Calculated properties

1. WMg6 intermetallic (space group Fm-3m, No. 225): DFT (r2SCAN) incompressibility 56 GPa
2. In3NaAs2Se2 (space group P-4m2, No. 115): SG4 lowest zone-centre optic mode frequency (negative when imaginary) 35.49 1/cm
3. CoTeBr (space group P3m1, No. 156): rev-vdW-DF2 (remark: doubtful) hole conductivity effective mass (directional harmonic mean) 1.392 m_0
4. HgInAs (mercury indium arsenide) (space group C2/m, No. 12), +2.4% uniaxial strain along [001]: MACE-MPA-0 (machine-learned potential) volume 25.9 Å^3/atom
5. NpCo2 intermetallic (space group Fd-3m, No. 227): DFT (PBEsol) (remark: doubtful: the run may have ended in a false, metastable or unconverged electronic or spin state) length of lattice vector a 6.731 angstrom, volumetric mass density 15.46 g/cc, average nearest-neighbor distance 2.517 angstrom, shortest Np–neighbor distance in the first coordination shell 2.791 angstrom, longest center-to-vertex distance in the Np coordination polyhedron 2.915 angstrom; vs experiment: a = 7.043 Å (powder diffraction)
6. CdMn3Se2Te2 (space group R3m): DFT (r2SCAN) (remark: not the ground state) maximum atom-resolved spin moment 4.462 μ_B
7. La2ZnPtO6 (lanthanum zinc platinum oxide) (space group C2/m, No. 12): DFT (r2SCAN) hole conductivity effective mass (directional harmonic mean) 1.785 m_0
8. ZrS2 (zirconium sulfide) (space group R-3m, No. 166): r²SCAN+rVV10 volume 23.1 Å^3/atom